First-principles data

tetragonal perovskite TiPbO$_{3}$ | r2SCAN meta-GGA | volume per atom: 12.9 Å³/atom [observed: volume 12.67 Å³/atom (158 K, diffraction)]
cubic CoMoSi (F$\bar{4}$3m) | MS2 | volume per atom: 13.9 Å³/atom
vacancy-ordered double perovskite Cs2TeCl6 (Fm-3m) | PET-MAD-S 1.6 (machine-learned potential) | volume per atom: 32.6 Å³/atom [observed: volume 31.65 Å³/atom (diffraction)]
RuCu (Pm-3m), at 12 GPa | DFT (PBE) | volume per atom: 12.3 Å³/atom
trigonal ScBAlN$_{3}$ (P3m1) | DFT (PBEsol) | volume per atom: 10.1 Å³/atom
TaRuIrCo (Pmmm), +2.4% uniaxial strain along [010] | PET-OMat-S (machine-learned potential) | volume per atom: 14.2 Å³/atom
tetragonal Sn$_{2}$Co$_{9}$Eu (I4$_{1}$/amd) | PBE+U | volume per atom: 14.4 Å³/atom
tetragonal NaInO (P4/mmm) | PBE+D3 | volume per atom: 17.1 Å³/atom
trigonal GaAlN$_{2}$ (P3m1), at 3 GPa | RPBE | volume per atom: 11.2 Å³/atom
Ga2ScB3N6 (P3m1) | PET-OMat-S (machine-learned potential) | volume per atom: 9.2 Å³/atom
hexagonal Hf$_{3}$Si$_{3}$N$_{8}$ (P$\bar{6}$) | r2SCAN meta-GGA | volume per atom: 13.4 Å³/atom
2H-SiC (P6$_{3}$mc), +0.5% biaxial strain in the (0001) plane | DFT (PBE) | volume per atom: 10.6 Å³/atom [observed: unstrained SiC (P63mc): volume 10.34 Å³/atom (diffraction)]
tetragonal TiZrPb$_{2}$O$_{6}$ (P4mm), +2.4% biaxial strain in the (001) plane | DFT-LDA | volume per atom: 13.3 Å³/atom
orthorhombic MoWO$_{6}$ (Amm2), +2% biaxial strain in the (001) plane | DFT (PBEsol) | volume per atom: 14.3 Å³/atom
monoclinic FeTh$_{2}$S$_{5}$ (C2/c), no spin | DFT (PBEsol) | volume per atom: 20.0 Å³/atom
Ga2TeSe (P63mc), -3% biaxial strain in the (0001) plane | DFT-LDA | volume per atom: 25.1 Å³/atom
tetragonal ZnSn$_{2}$CdO$_{4}$ (P4mm), at 3 GPa | rev-vdW-DF2 | volume per atom: 15.1 Å³/atom
cubic TiSiO$_{4}$ (F$\bar{4}$3m) | AM05 | volume per atom: 20.6 Å³/atom
wurtzite ZnTe (P6$_{3}$mc), +1.6% biaxial strain in the (0001) plane | PBE+D3(BJ) | volume per atom: 28.6 Å³/atom [observed: unstrained ZnTe (P63mc): volume 27.59 Å³/atom (diffraction)]
NbTi3O8 (C2/m), +2.4% biaxial strain in the (001) plane | PET-OMat-S (machine-learned potential) | volume per atom: 11.3 Å³/atom
monoclinic NbTiCN (Cm), +1.5% biaxial strain in the (001) plane | PET-MAD-S 1.6 (machine-learned potential) | volume per atom: 10.7 Å³/atom
trigonal MoWSe$_{3}$Te (P3m1) | PBE+D3(BJ) | volume per atom: 20.8 Å³/atom
In4AlSbAs6 (C222) | DFT (PBE) | volume per atom: 29.3 Å³/atom
cubic Ca$_{4}$GeBr$_{4}$ (P$\bar{4}$3m) | PBE+D3(BJ) | volume per atom: 34.9 Å³/atom